First-principles data

crystal & space group & theory & remark & net magnetic moment μ [μB per atom] & lab value \\
\hline
L10 VPt & - & r2SCAN & - & 0.00 & - \\
orthorhombic copper germanate & Pnma & r2SCAN & - & 0.00 & - \\
hexagonal rubidium lithium molybdate & P6₃ & r2SCAN & - & 0.00 & - \\
Ag3F4 & P21/c & r2SCAN & the magnetic order is undecided & 0.14 & - \\
triclinic FeNbI₆ & P1 & r2SCAN+U+rVV10 & the magnetic order is undecided & 0.00 & - \\
monoclinic CaY₂Se₄ & P2/m & HSEsol & - & 0.00 & - \\
BaF2 & P21 & PBE & - & 0.00 & - \\
monoclinic ordered Cs₀.₆Rb₀.₄Au & C2/m & PBE & - & 0.00 & - \\
rhombohedral CuGaF₆ & R3̄ & PBE & - & 0.00 & - \\
tetragonal TiNb₂O₃ & P4/mmm & r2SCAN+U & - & 0.00 & - \\
orthorhombic WFeSi & Cmcm & r2SCAN & - & 0.00 & - \\
tetragonal Rb₂SnBr₄Cl₂ & I4/mmm & HSEsol & - & 0.00 & - \\
triclinic Cs₂Co₂O₅ & P1 & r2SCAN+U & - & 0.00 & - \\
double perovskite YNMO & - & r2SCAN+U+rVV10 & - & 0.50 & saturation moment per atom 0.485 μB (polycrystal, magnetisation at 5 K and 5 T) \\
hexagonal bismuth telluroiodide & P6₃mc & HSE06+D3 & - & 0.00 & - \\
rhombohedral KScS₂ & R3̄m & HSE06 & - & 0.00 & - \\